## PdSnSe2 (R-3m), (11-20) face, slab thickness = 5.9 Å
HSE06 results
calculated bandgap energy: 0.0 eV

## Y3AuAl3Si2 (P31m), neutral Si vacancy, 27-atom cell, from the pure elements
PBEsol results
E_form: 2.0 eV

## Mg5Pd6Sn (P2/m), substitutional Au on the Pd site (Au_Pd) (next to 7 Mg, 6 Pd and 1 Sn), 1 of 12 replaced
r2SCAN results
density of states within about 0.4 eV of the Fermi energy: 0.353 states/eV per atom

## In3Ga3N4As2 (P3m1)
LDA results
density of states within about 0.4 eV of the Fermi energy: 0.154 states/eV per atom

## SrCaAuAl (Amm2), (010) face, slab thickness = 6.5 Å
r2SCAN+SOC results
work function φ: 3.1 eV

## MgYPd4Sn2 (R-3m), (10-10) face, slab thickness = 6.7 Å
LDA results
density of states within about 0.2 eV of the Fermi energy: 0.524 states/eV per atom

## Zr3RuFe2 (P4/mmm)
r2SCAN results
remark: doubtful
bulk elastic modulus: 123 GPa

## Cs2Cd2AsBi (P4mm), substitutional Ga on the Cd site (Ga_Cd), 1 of 8 replaced
vdW-DF2 results
density of states within about 0.4 eV of the Fermi energy: 0.141 states/eV per atom

## UAg2Tl2Se4 (C2/m), (010) face, slab thickness = 8.3 Å
PET-OMat-S (machine-learned potential) results
surface energy per unit area: 0.4 J m⁻²

## Si3Ge2Sn (P1), neutral Ge vacancy defect (Vac_Ge) (next to 2 Ge and 2 Si), 48-atom cell, μ_i = μ_i(pure element)
HSE06 results
remark: doubtful: it includes the strain energy of another functional's geometry
E_form: 1.6 eV

## Cd3Zn2S3Se2 (Imm2), (100) face, slab thickness = 6.0 Å
HISS results
electron affinity (EA): 3.6 eV

## ZrNi2Si2 (I4/mmm), As substituting for Ni, 1 in 10
r2SCAN+rVV10 results
substitution energy E_sub: 2.9 eV

## Cd3HgTe4 (P3m1), neutral Cd vacancy defect (Vac_Cd) (site 2 of 3), 32-atom cell, μ_i = μ_i(pure element)
r2SCAN results
E_form: 2.7 eV

## Sn8GeSi7 (P-4), neutral Si self-interstitial (Si_i), 32-atom cell, μ_i = μ_i(pure element)
PET-OMAD-S (machine-learned potential) results
E_form: 2.3 eV

## ZrNbGa (P4/nmm)
PBEsol results
wavenumber of the lowest-lying optical phonon at the Brillouin zone centre (negative if imaginary): 103.0 1/cm

## K2Pb2O3 (I213), substitutional Bi on the Pb site (Bi_Pb), 1 of 8 replaced
SCAN results
remark: doubtful: it includes the strain energy of another functional's geometry
substitution energy E_sub: 1.4 eV

## Mn3Co (Fm-3m), (110) face, slab thickness = 6.0 Å
HSE06 results
work function φ: 4.0 eV

## Ir4Co (I4/m), (110) face, slab thickness = 4.2 Å
LDA results
remark: doubtful: it includes the strain energy of another functional's geometry
surface energy per unit area: 4.3 J m⁻²

## In4N2PAs (P3m1), substitutional Si on the P site (Si_P), 1 of 4 replaced
r2SCAN results
lattice parameter a: 3.864 Å
lattice parameter c: 12.90 Å
avg. dopant–NN distance (4 neighbors): 2.494 Å
relative change in mean atomic volume: 0.033 %

## bismuth tellurochloride (BiTeCl) (P63mc), 2D sheet, thickness of 2 layers
HSE06@PBE results
calculated direct gap E_g,dir: 1.760 eV
expt.: BiTeCl (P63mc): band gap 0.77 eV (an absorption edge that doping may raise slightly, at 5 K, by infrared transmission, on thin flakes)

## Pb4CdS5 (I4/m), (001) face, slab thickness = 5.9 Å
HISS results
IP: 5.3 eV

## InGa2Al3Sb6 (R3)
PET-OMAD-S+D3(BJ) (machine-learned potential) results
ΔH_f: 0.0 eV per atom

## V2Ru2Ga (Cmcm), (001) surface, 8.3 Å film
r2SCAN results
calculated bandgap energy: 0.0 eV

## Ba2InTe4 (P21/m), neutral In vacancy, 28-atom cell, from the pure elements
r2SCAN results
remark: doubtful: the k-mesh, or the interpolation on it, may be too coarse
E_form: 3.2 eV

## beta-RbCO2, (010) face, slab thickness = 22.6 Å
LDA results
calculated bandgap energy: 0.0 eV

## SnGeSSe3 (P21/m)
HSE12s results
calculated direct gap E_g,dir: 0.999 eV

## yttrium scandate (YScO3) (R-3)
HSE06 results
calculated bandgap energy: 6.2 eV
expt.: YScO3 (amorphous): band gap 6.0 eV (film)

## L21 NbCo2Al
rVV10 results
density of states within about 0.4 eV of the Fermi energy: 0.444 states/eV per atom
maximum local spin moment: 1.012 μ_B
expt.: ordered moment 0.67 μB (for Co)

## AgIn5Se8 (P-42m)
PBE0 results
calculated bandgap energy: 1.8 eV
expt.: band gap 1.1 eV (polycrystal, UV-vis absorption edge)

## FeIr3 (Pm-3m), substitutional In on the Ir site (In_Ir), 1 of 24 replaced
r2SCAN results
lattice parameter a: 3.826 Å
avg. dopant–NN distance (12 neighbors): 2.766 Å
relative change in mean atomic volume: 1.206 %

## tetragonal Pt3Al (P4/mbm), substitutional Cu on the Pt site (Cu_Pt) (site 2 of 3), 1 of 24 replaced
HSE06 results
substitution energy E_sub: 0.2 eV

## LuAP (LuAlO3) (Imma), substitutional Pb on the Al site (Pb_Al), 1 of 8 replaced
r2SCAN results
total spin magnetic moment of the cell: 1 μ_B
maximum local spin moment: 0.209 μ_B